{"compound": "BeZnSi2As4", "space_group": "I-4", "system": "Nb on Si's site", "method": "the study of a defect in HSE06 (with r2SCAN's lattice and size correction)", "HSE06 donor ionization energy [eV]": 1.40, "HSE06 acceptor ionisation energy of the defect, measured from the top of the valence band [eV]": 1.02, "deepest defect level from the nearest band edge (HSE06) [eV]": 0.74}
{"compound": "Hf₃InN", "space_group": "Cmcm", "method": "r2SCAN+rVV10", "volumetric mass density [g cm⁻³]": 12.60, "energy above the convex hull of competing phases [meV per atom]": -34, "energy of cohesion [eV per atom]": 6.51, "DOS(EF) [per eV per atom]": 0.41}
{"compound": "KNaCl₂", "space_group": "R-3m", "method": "TDDFT on the F centre (PBE0, in an embedded cluster)", "average TD-DFT excitation energy of the F-center absorption band [eV]": 2.62, "TD-DFT energy of the lowest component of the F-centre absorption band [eV]": 2.44, "energy splitting ΔE of the F center's optical absorption band in TDDFT [eV]": 0.28}
{"compound": "Ge₂SeS", "space_group": "P2₁/m", "system": "neutral V_S, under sulfur-rich conditions", "method": "r2SCAN", "formation energy E_f [eV]": 2.47}
{"compound": "C40 CrSi2", "space_group": "P6222", "method": "DD-RSH-CAM", "calculated Eg^dir − Eg (DD-RSH-CAM) [eV]": 0.19}
{"compound": "CaAu₂O₄", "space_group": "I4₁/a", "method": "HSE06", "mean atomic volume [Å^3/atom]": 13.0, "experiment": "volume = 12.86 Å³/atom (diffraction)"}
{"compound": "TiGaSi", "space_group": "Cmcm", "method": "r2SCAN", "magnetization M [μ_B/atom]": 0.00}
{"compound": "cubic GaAs", "system": "vanadium substituting for gallium", "method": "the study of a defect (r2SCAN, against HSE06's band edges)", "mid-gap defect formation energy in the most favourable chemical-potential limit [eV]": 1.18}
{"compound": "CdAlAsSe", "space_group": "Pca2₁", "method": "r2SCAN", "magnetization M [μ_B/atom]": 0.00}
{"compound": "Ni3Sn-type La₃Al", "method": "r2SCAN", "G-modulus [GPa]": 21, "Young's modulus E [GPa]": 52}
{"compound": "LaCuOS (101) surface", "space_group": "P4/nmm", "method": "r2SCAN", "surface energy per unit area [J/m²]": 0.78}
{"compound": "Y₂Ge₅ (001) surface", "space_group": "Pmmn", "system": "slab: large", "method": "RPBE", "DFT (RPBE) adsorption energy for O* [eV]": -1.54}
{"compound": "Sr₃Ca₃Ru₄O₁₄", "space_group": "P1", "method": "r2SCAN", "volumetric mass density [g cm⁻³]": 5.55, "energy above the convex hull of competing phases [meV per atom]": 20, "energy of cohesion [eV per atom]": 5.43, "DOS(EF) [per eV per atom]": 0.19}
{"compound": "La6Pb3N2", "space_group": "I4/mmm", "method": "r2SCAN", "E_f [eV per atom]": -1.11}
{"compound": "spinel MnRh₂O₄ (111) surface", "method": "r2SCAN+U+rVV10", "remark": "may be polar", "surface energy per unit area [J/m²]": 1.88}
{"compound": "HgSiF6", "space_group": "R-3", "method": "r2SCAN+rVV10", "mean atomic volume [Å^3/atom]": 12.0}